With PBEsol+SOC, we obtain for FeRh2Pt in I-4m2, #119 a magnetic moment per atom of 0.87 Bohr magnetons per atom.
With DFT-HSE06, we obtain for RbSn2Br5 in I4/mcm a unit cell dimension a of 8.514 angstrom, a unit cell dimension c of 15.38 angstrom, a ρ_calc of 4.304 g/cm^3, an average nearest-neighbor distance ⟨dNN⟩ of 2.894 angstrom and a mean nearest-neighbour (NN) distance of rubidium for a coordination number of 10 of 3.718 angstrom. In the lab, it shows a = 8.433, c = 14.735 Å (tetragonal, (NH4)Pb2Br5 type, 295 K, neutron powder diffraction).
With r²SCAN+D3(BJ)-ATM+SOC, we obtain for the (101) surface of PdAuAl4 in P4/mmm (13.7 Å film) an electron work function of 4.37 eV.
With PBE0, we obtain for neutral antisite mercury on the cadmium sublattice (site 3 of 4) in Cd4Hg3ZnS8 in Pm, #6 (32 atoms per supercell) a computed maximum gap around the Fermi energy of 1.921 eV and a computed occupied-unoccupied gap of 1.921 eV.
With AM05, we obtain for the (010) surface of Tl3SeF in P21/m (6.3 Å film) a CBM depth below vacuum of 3.01 eV.
With DFT-r2SCAN, we obtain for C54 RuAl2 a unit cell dimension a of 4.707 angstrom, a cell length b of 7.980 angstrom and a unit cell dimension c of 8.782 angstrom. Experiment gives it a = 8.011, b = 4.716, c = 8.788 Å (orthorhombic TiSi2 type, ceramic, powder XRD, on the paper's own axes).
With DFT-r2SCAN, we obtain for a (110)-oriented surface of LaY3Ag2 in P4/mmm, #123 (5.1 Å thick) a surface formation energy of 0.92 J/m².
Calculations on a (110)-oriented surface of CoNi3Al3 in Imm2, #44 (10.5 Å thick) with EAM (force field) yield a surface formation energy of 1.33 J/m².
With DFT-r2SCAN, we obtain for a neutral Pt-on-Rh antisite in RhPt in I41/amd (32-atom cell, Pt-rich) an energy of formation of 0.02 eV.
Calculations on W2GeSi3 in Immm, #71 with DFT-PBEsol yield a N(E) within ~0.4 eV of EF of 0.164 states/eV per atom.
With DFT-r2SCAN, we obtain for the (001) surface of Na3ScF6 in P21/c (12.2 Å film) a CBM depth below vacuum of 0.66 eV.
Calculations on tellurium on the selenium site (site 2 of 3) in a sheet of PtSSe (1-in-9 replacement) with HSE12s+SOC yield a computed maximum gap around the Fermi energy of 1.787 eV and a computed occupied-unoccupied gap of 1.787 eV.
With MACE-MPA-0 (machine-learned potential), we obtain for CaLa3In8 in R3m a mean atomic volume of 27.6 Å³/atom.
With DFT-HSE06, we obtain for a (001)-oriented surface of lisiguangite (CuPtBiS3) (6.2 Å thick) an average nearest-neighbor distance ⟨dNN⟩ of 2.321 angstrom, a distance between the top and bottom atomic planes of the slab of 4.341 angstrom and a shortest interatomic contact of 2.229 angstrom.
Calculations on Sn3Ge11 in R3m, #160 with rev-vdW-DF2 yield a N(E) within ~0.4 eV of EF of 0.071 states/eV per atom.
Calculations on ZrSnPt3Se10 in P3m1, #156 with r²SCAN+D3(BJ) yield a N(E) within ~0.4 eV of EF of 0.135 states/eV per atom.